gallium aluminum nitride (GaAl4N5) [I4/m, No. 87], uniaxially strained by -1.5% along [100]
functional: mBJ
computed band gap: 4.76 eV

AlIn2B2N5 [Cm, No. 8]
functional: PET-MAD-S 1.6 (machine-learned potential)
volume: 10.0 Å³ per atom

aluminum gallium boride (AlGaB4) [C2/m, No. 12]
functional: HSE06
remark: doubtful: it includes the strain energy of another functional's geometry
energy relative to the Immm order: 3.075 meV/atom

W-Ni compound WNi8 [I4/mmm, No. 139]
functional: optB88-vdW
density of states within about 0.2 eV of the Fermi level: 1.187 states/eV per atom

Re2Ta2S6TeSe [Cm, No. 8]
functional: r2SCAN+D3(BJ)
volume: 20.0 Å³ per atom

Mg3Pd4Ga2 [P-3m1], +1.2% biaxial strain in the (0001) plane
functional: r2SCAN+SOC
density of states within about 0.2 eV of the Fermi level: 0.343 states/eV per atom
mean in-plane stress, positive in tension: 2.643 GPa

Co2Te [Cmcm]
functional: PBEsol+DMFT
largest lasting moment of a d shell in the paramagnet: 0.607 μB
largest instantaneous moment of a d shell: 1.554 μB
mass enhancement of the quasiparticles: 1.914

CrAu4 [C2/m]
functional: PBEsol+DMFT
largest lasting moment of a d shell in the paramagnet: 4.327 μB
largest instantaneous moment of a d shell: 4.413 μB

epsilon-TiO, +1.5% biaxial strain parallel to (0001)
functional: r²SCAN
lattice constant a: 5.052 Å
lattice constant c: 2.841 Å
density: 5.066 g/cm³
mean distance to the nearest neighbour: 2.024 Å
shortest distance from Ti to its first shell of neighbours: 1.982 Å
longest distance from Ti to its first shell of neighbours: 2.107 Å
lab value: unstrained TiO (P-62m): a = 4.994, c = 2.877 Å (single crystal, X-ray diffraction); unstrained TiO (phase not stated): density = 4.93 g/cm³

U-Ir-Ga compound UIrGa5 [P4/mmm, No. 123], uniaxially strained by +1.5% along [100]
functional: GGA-PBEsol
lowest optical phonon at the zone centre (negative if imaginary): 99.09 cm⁻¹

copper aluminum telluride (CuAlTe2) [I-42d, No. 122], (001) biaxial strain, ε_∥ = +3%, ε_⊥ = 0
functional: HSE06
mean distance to the nearest neighbour: 2.672 Å
shortest distance from Al to its first shell of neighbours: 2.673 Å
longest distance from Al to its first shell of neighbours: 2.673 Å

Zr-Sc-Pt-Hg compound ZrSc2Pt3Hg3 [Amm2, No. 38]
functional: HSE12
density of states within about 0.2 eV of the Fermi level: 0.483 states/eV per atom

sodium indium aluminum selenide (Na2InAlSe4) [I-4, No. 82]
functional: r²SCAN
lowest optical phonon at the zone centre (negative if imaginary): 56.13 cm⁻¹

Nb-Ru-Co-Al compound NbRuCoAl [Pmmm, No. 47]
functional: HSE06
volume: 14.1 Å³ per atom

hafnium gold nitride (Hf3AuN) [Pm-3m, No. 221], -1% biaxial strain parallel to (110)
functional: PET-OMat-S (machine-learned potential)
energy relative to the unstrained cell: 3.026 meV/atom
mean in-plane stress, positive in tension: -2.884 GPa

silver rhenium fluoride (Ag2ReF6) [P-3m1, No. 164]
functional: GGA-PBEsol
remark: doubtful
hole mass (harmonic mean over directions): 5.217 m_e

Na2GeBr3Cl2I [Cm]
functional: HSE06
remark: doubtful: it includes the strain energy of another functional's geometry
formation energy: -1.07 eV per atom

Al2Ga2Sb3As [P3m1]
functional: PET-OMat-S (machine-learned potential)
lowest optical phonon at the zone centre (negative if imaginary): 37.93 cm⁻¹

C10H4Cl4N2O2 [C2/c], at 1.5 GPa
functional: MACE-MPA-0+D3(BJ) (machine-learned potential)
remark: without LO-TO splitting
highest zone-center phonon frequency: 3055 cm⁻¹

Ir2Ge3 [C2/c]
functional: r²SCAN
density: 11.33 g/cm³
mean distance to the nearest neighbour: 2.414 Å
lattice constant a: 11.23 Å
lattice constant b: 5.540 Å
lattice constant c: 6.885 Å
β of the conventional cell: 124.5 °

titanium cobalt rhodium silicide (TiCoRhSi) [Cmmm, No. 65], -1% biaxial strain parallel to (001)
functional: GGA-PBEsol
computed band gap: 0.00 eV

iron gallium telluride (Fe2Ga2Te5) [P-3m1, No. 164]
functional: r2SCAN+rVV10
remark: not the ground state
formation energy: -0.12 eV per atom

Ru
functional: GW (G0W0@PBE)
density of states within about 0.2 eV of the Fermi level: 0.754 states/eV per atom

scandium titanium boride (ScTi2B6) [P6/mmm, No. 191]
functional: HSE06
formation energy: -1.08 eV per atom